Ca2OsH6 [Fm-3m, no. 225] by hybrid DFT (HSE06) => computed energy gap 4.00 eV
CaYCuAs2 [R3m, no. 160] by DFT (r2SCAN) => computed energy gap 0.00 eV
CsRbSn2Bi2 [P-6m2] by r2SCAN+rVV10 => computed energy gap 0.00 eV
SrHgCl [P4/nmm] by r2SCAN+rVV10 => computed energy gap 0.00 eV
NaMgHfH5 [P3m1, no. 156] by DFT (r2SCAN) => computed energy gap 0.00 eV
Ga2Se2S [Cc, no. 9] by hybrid DFT (HSE06) => computed energy gap 2.72 eV
Zn2BeWN4 [Pc, no. 7] by DFT (r2SCAN) => computed energy gap 3.09 eV
Hg3PoF6 [R-3, no. 148] by hybrid DFT (HSE06) => computed energy gap 2.77 eV
YPdSn [P-6m2, no. 187] by DFT (r2SCAN) => computed energy gap 0.00 eV
Mn2SnAs2 [P-3m1, no. 164] by r2SCAN+rVV10 => computed energy gap 0.28 eV
CaMgPb4H2 [P4mm, no. 99] by DFT (r2SCAN) => computed energy gap 0.00 eV
CsYO2 [P63/mmc, no. 194] by hybrid DFT (HSE06) => computed energy gap 4.22 eV
Hg2(CN2)Cl2 [P21/c, no. 14] by DD-r2SCANH with spin-orbit coupling => computed energy gap 3.94 eV
RbTl2BSe3 [P21/c, no. 14] by hybrid DFT (HSE06) => computed energy gap 2.56 eV
BaPb2Cl6 [P31m, no. 157] by hybrid DFT (HSE06) => computed energy gap 4.08 eV
Cs2Sr2W3O12 [C2, no. 5] by DFT (r2SCAN) => computed energy gap 5.27 eV
Y2Sb2TeI [P4/nmm, no. 129] by DFT-PBE => computed energy gap 0.00 eV
Li4ZnO3 [I-4m2, no. 119] by hybrid DFT (HSE06) => computed energy gap 4.90 eV
CaSn2N2 [P-3m1, no. 164] by DD-RSH-CAM with spin-orbit coupling => computed energy gap 2.16 eV
2H-copper aluminum dioxide [P63/mmc, no. 194] by DD-r2SCANH with spin-orbit coupling => computed energy gap 3.96 eV
BaMgGa [P-62m, no. 189] by DFT (r2SCAN) => computed energy gap 0.00 eV
CaBe2Ge2-type LaIr2Si2 by DFT (r2SCAN) => computed energy gap 0.00 eV [experiment: band gap = 0 eV (a metal, no gap)]
Be2TiO4 [P21212, no. 18] by hybrid DFT (HSE06) => computed energy gap 4.52 eV
YPdH3 [Cmcm, no. 63] by DFT (r2SCAN) => computed energy gap 0.00 eV